DFT results

Calculations on Fe₃CuNi₂Ge₂ (Fmmm) with PBEsol (remark: without LO-TO splitting) yield a highest zone-center phonon frequency of 302 cm⁻¹. With HSE06, we obtain for AgAl (Amm2) a calculated band gap of 0.0 eV. With LAK, we obtain for Ta₂Zr₅ (I4/mmm) a density of states within about 0.2 eV of the Fermi level of 1.339 states/eV per atom. Calculations on MgPbHg₂S₄ (I-42m) with TASK yield a hole mass (harmonic mean over directions) of 0.867 m_e. Calculations on Hf2InN (P63/mmc) (+3% biaxial strain in the (11-20) plane) with optB88-vdW yield a density of states within about 0.2 eV of the Fermi level of 0.377 states/eV per atom. Calculations on YZrN₂ (P4/mmm) with LDA yield a volume of 13 Å³ per atom. With PET-OMAD-S (machine-learned potential), we obtain for NbRuAs (F-43m) a longitudinal speed of sound in a polycrystal of 5.532 km/s, a transverse speed of sound in a polycrystal of 2.789 km/s and an elastic Debye temperature of 361.0 K. Calculations on MgMnPt₂ (Pmmm) (under an applied pressure of 1.5 GPa) with r2SCAN yield a net magnetic moment of 0.0 μB per atom. Calculations on TiNbZn (Imm2) with r²SCAN+SOC yield a density of states within about 0.2 eV of the Fermi level of 0.609 states/eV per atom and a mean Fermi velocity of 3.666 10⁵ m/s. Calculations on RaAg₂Cl₆ (Immm) with PET-MAD-S 1.6 (machine-learned potential) yield a bulk modulus of 34 GPa. With HSE06, we obtain for BaLaCu₂Ge₂ (P4mm) a density of states within about 0.2 eV of the Fermi level of 0.345 states/eV per atom, a shear modulus (Hill average) of 26.74 GPa, a Young's modulus (Hill average) of 65.90 GPa, an elastic constant C11 of 105.0 GPa, an elastic constant C12 of 21.63 GPa and an elastic constant C13 of 25.74 GPa. With PET-MAD-S 1.6 (machine-learned potential), we obtain for ordered K₁.₅Na₀.₅N₂Cl (Cm) a volume of 22 Å³ per atom. With HSE06, we obtain for MgZrIrIn (F-43m) (-3% axial strain in the [110] direction) a calculated smallest direct gap of 1.821 eV. Calculations on Ba₂Se₂S (Cmc2₁) with r2SCAN yield a density of 4.811 g/cm³, a mean distance to the nearest neighbour of 2.816 Å, a lattice constant a of 8.430 Å, a lattice constant b of 9.101 Å, a lattice constant c of 8.361 Å and a mean distance from Se to its nearest neighbour of 2.793 Å. Calculations on NaLaHfO₄ (P4/nmm) with MACE-MPA-0 (machine-learned potential) yield a formation energy of -3.2 eV per atom. With HSE06, we obtain for Sr₂MgSe₃ (P-3m1) (same cell size and shape as Sr₂MgS₃) a calculated band gap of 2.7 eV. Calculations on Ir₂AlSi (Fm-3m) with SevenNet-l3i5 (machine-learned potential) yield a volume of 14 Å³ per atom. With Stillinger-Weber (force field), we obtain for ordered ZnS₀.₇₅Te₀.₂₅ (Amm2) (remark: without LO-TO splitting) a highest zone-center phonon frequency of 441 cm⁻¹. With MS1, we obtain for AlB₂N₃ (P-4m2) (under an applied pressure of 4.5 GPa) a volume of 7 Å³ per atom. Calculations on VOsPt₂ (P4/mmm) with r2SCAN yield a density of 18.32 g/cm³, a mean distance to the nearest neighbour of 2.681 Å, a lattice constant a of 3.791 Å, a lattice constant c of 3.982 Å and a mean distance from the Os site to its 12 nearest neighbours of 2.726 Å. With PBEsol, we obtain for Ti₂Pt₂NiCuAl₂ (P-4m2) (under an applied pressure of 10 GPa) a calculated band gap of 0.0 eV. Calculations on Ga₃SeS₂ (P-1) with LDA (remark: doubtful) yield a mean electron effective mass of 0.15 electron masses. With r²SCAN+D3(BJ)-ATM, we obtain for Zn2HfO4 (C2/m) (+1% biaxial strain in the (010) plane) a calculated band gap of 3.3 eV. With PBEsol0, we obtain for rhombohedral Al₄C₃ (R-3m) (+5.4% shear deformation between [0001] and [11-20]) a calculated band gap of 2.7 eV. Measurements on unstrained Al4C3 (R-3m) find a band gap of 2.3 eV (single crystal, optical absorption).